Computed values

## thallium chromium selenide (TlCr$_5$Se$_8$) (C2/m)
vdW-DF2 results
calculated minimum direct band gap: 0.44 eV

## RbFeMo2O8 (P-3m1)
r2SCAN+rVV10 results
remark: in its own antiferromagnetic order
net spin moment: 0.00 μB/atom

## L12 FeNi$_3$ (Pm$\bar{3}$m)
HSEsol results
net spin moment: 1.51 μB/atom
observed: saturation moment per atom = 1.2 μB (Cu3Au type, 0 K, ordered state)

## A15 trimolybdenum silicide
revPBE+D3 results
E$_f$: -0.43 eV per atom
observed: formation enthalpy = -125.2 kJ/mol (298 K, combustion calorimetry)